First-principles data

RbCrO2 (P63/mmc) by r2SCAN+rVV10 -> theoretical Eg 2.5 eV
OsAsTe (P21/c, No. 14) by DD-r2SCANH with spin-orbit coupling -> theoretical Eg 1.6 eV
sodium gallate (R-3m, No. 166) by DD-r2SCANH with spin-orbit coupling -> theoretical Eg 6.7 eV
Bi2Sc2Hf3S12 (R3, No. 146) by r2SCAN+rVV10 -> theoretical Eg 1.6 eV
AgRuF7 (Cm, No. 8) by r2SCAN -> theoretical Eg 1.0 eV
Li2ZnTiO4 (P4/nmm) by HSE06 -> theoretical Eg 3.0 eV
Y2CrMoO6 (P21/c, No. 14) by r2SCAN -> theoretical Eg 1.2 eV
AlSb3O8 (C2) by r2SCANh -> theoretical Eg 3.8 eV
KCeGeSe4 (P21, No. 4) by r2SCAN -> theoretical Eg 0.9 eV
Ca(HSO4)2·2H2O (P-1) by r2SCAN+rVV10 -> theoretical Eg 6.4 eV
vacancy-ordered double perovskite cesium hafnium bromide (Fm-3m, No. 225) by HSE06 -> theoretical Eg 4.4 eV
defect chalcopyrite cadmium aluminum selenide by HSE06 -> theoretical Eg 3.1 eV [experiment: optical gap = 2.95 eV (assuming a direct transition, at room temperature, by optical transmittance and reflectance, on a single crystal)]
Yb2InGe2 (P4/mbm, No. 127) by r2SCAN -> theoretical Eg 0.0 eV
Pd2TeO6 (P312, No. 149) by HSE06 -> theoretical Eg 2.4 eV
Cs2Zn3S4 (C222, No. 21) by r2SCAN+rVV10 -> theoretical Eg 3.0 eV
YAuO2 (R-3m) by G0W0 with spin-orbit coupling -> theoretical Eg 3.9 eV